compound  symmetry  case  experiment  theory  remark  result
MnSb2Se4  C2/m  spins alternating (001) planes  MnSb2Se4 (C2/m): band gap = 0.31 eV (powder, infrared diffuse reflectance)  HSE03  -  theoretical band gap 0.9 eV
trigonal NbTi5N6  P-3m1, #164  ε_[1-100] = +0.75%, uniaxial  -  DFT (PBEsol)  -  volume 10 Å³/atom
Bi2TlAlO6  P4/mmm  -  -  DFT (PBE)  -  energy of formation -1.1 eV/atom
zinc-blende CdS  F-43m, #216  -  band gap = 2.4 eV (zincblende, 300 K, direct)  HSE06@PBE  -  theoretical band gap 2.0 eV
B20 MnGe  -  -  -  DFT (PBEsol)  -  energy of formation -0.2 eV/atom
wurtzite GaP  -  cell parameters taken from AlP  GaP (P63mc): band gap = 2.19 eV (nanostructure, film, 10 K, photoluminescence excitation)  revPBE+D3(BJ)  -  theoretical smallest direct gap 1.488 eV
monoclinic TaAlO4  P2/c, #13  -  -  DFT (LDA)  doubtful: it includes the strain energy of another functional's geometry  energy of formation -3.3 eV/atom
tetragonal InTlTe5  I-4, #82  100% unlike-species pairs, I-4 ordering  -  PBE+D3(BJ)  -  volume 34 Å³/atom